Compound & Space group & Functional & Result & expt. \\
\hline
rucklidgeite (PbBi2Te4) & R-3m & hybrid DFT (HSE06) & theoretical direct band gap 0.93 eV & - \\
Sb1 Sc1 Se3 & R3m & hybrid DFT (HSE06) & theoretical direct band gap 1.24 eV & - \\
As2 Ca2 Mg1 & Cmc2₁ & hybrid DFT (HSE06) & theoretical direct band gap 2.21 eV; density ρ 3.32 g/cc; energy above the convex hull of competing phases -12 meV atom⁻¹ & - \\
Hg1 In4 P4 S1 & R3m & hybrid DFT (HSE06) & theoretical direct band gap 1.17 eV & - \\
zinc diphosphide (ZnP₂) & Pna2₁ & r2SCANh & theoretical direct band gap 2.55 eV; density ρ 3.58 g/cc & ZnP2 (P43212): smallest direct gap = 2.46 eV (at an unstated temperature); ZnP2 (phase not stated): density = 3.51 g/cm³ \\
Hf1 O6 Pb2 & Pnnm & hybrid DFT (HSE06) & theoretical direct band gap 1.72 eV; density ρ 9.47 g/cc; energy above the convex hull of competing phases 22 meV atom⁻¹ & - \\
Ge1 Si2 & P4₂/ncm & DFT (r2SCAN) & theoretical direct band gap 1.86 eV & - \\
Ca2Sn3O8 & C2/m & hybrid DFT (HSE06) & theoretical direct band gap 4.60 eV; theoretical SOC-corrected band gap 4.33 eV & - \\
6H-carborundum & P6₃mc & hybrid DFT (HSE06) & theoretical direct band gap 4.12 eV & SiC (3C, F-43m): smallest direct gap = 5.8 eV (X5v-X1c critical point transition, assigned with band calculation, reflectivity) \\
BaCdSiO4 & Ama2 & DFT (r2SCAN) & theoretical direct band gap 3.36 eV & - \\
Na2PbCd3O6 & P3112 & hybrid DFT (HSE06) & theoretical direct band gap 1.86 eV; density ρ 7.29 g/cc; energy above the convex hull of competing phases -4 meV atom⁻¹ & - \\
Al1 As1 Ga1 P1 & R3m & hybrid DFT (HSE06) & theoretical direct band gap 2.07 eV; theoretical SOC-corrected band gap 1.98 eV; density ρ 3.88 g/cc; energy above the convex hull of competing phases 34 meV atom⁻¹ & - \\
La1 O6 Ru1 Ti1 & P6₃22 & r2SCAN+U & theoretical direct band gap 1.59 eV & - \\
Ca1 O5 Sn2 & Cmcm & hybrid DFT (HSE06) & theoretical direct band gap 3.29 eV; theoretical SOC-corrected band gap 3.23 eV & - \\
molybdenum(IV) sulfide (MoS₂) & P6₃/mmc & HSE06+D3 & theoretical direct band gap 2.31 eV; theoretical SOC-corrected band gap 1.29 eV; density ρ 5.29 g/cc; energy above the convex hull of competing phases 8 meV atom⁻¹ & density = 5 g/cm³ (C7 type, single crystal, X-ray density) \\
HgGa2P3H3Te & Cmc21 & HSEsol & theoretical direct band gap 2.00 eV; theoretical SOC-corrected band gap 1.94 eV; density ρ 4.80 g/cc; energy above the convex hull of competing phases 52 meV atom⁻¹ & - \\
β-Y2Si2O7 & C2/m & hybrid DFT (HSE06) & theoretical direct band gap 6.62 eV; density ρ 4.01 g/cc; energy above the convex hull of competing phases -21 meV atom⁻¹ & density = 4.02 g/cm³ (β, theoretical (X-ray) density) \\
Ag1 Bi1 O6 Ti2 & R3 & hybrid DFT (HSE06) & theoretical direct band gap 3.92 eV; theoretical SOC-corrected band gap 3.51 eV; density ρ 7.07 g/cc; energy above the convex hull of competing phases 62 meV atom⁻¹ & - \\
hafnium titanate (HfTiO₄) & C2/c & hybrid DFT (HSE06) & theoretical direct band gap 4.91 eV; theoretical SOC-corrected band gap 4.82 eV & HfTiO4 (orthorhombic, Pbcn): optical gap = 3.42 eV (nanostructure, nanocrystalline sputtered film, allowed indirect transition, optical transmission) \\
Al6 Mg5 O14 & P1̄ & hybrid DFT (HSE06) & theoretical direct band gap 6.73 eV & - \\
β-beryllia & - & DFT (r2SCAN) & theoretical direct band gap 8.12 eV & BeO (P63mc): band gap = 10.6 eV \\
In7B6Se6 & R-3 & hybrid DFT (HSE06) & theoretical direct band gap 0.92 eV & - \\
ZrSeS2 & P21/m & r2SCAN+rVV10 & theoretical direct band gap 0.93 eV & - \\
Ge1 In2 Pd1 S4 & P1 & hybrid DFT (HSE06) & theoretical direct band gap 1.75 eV & - \\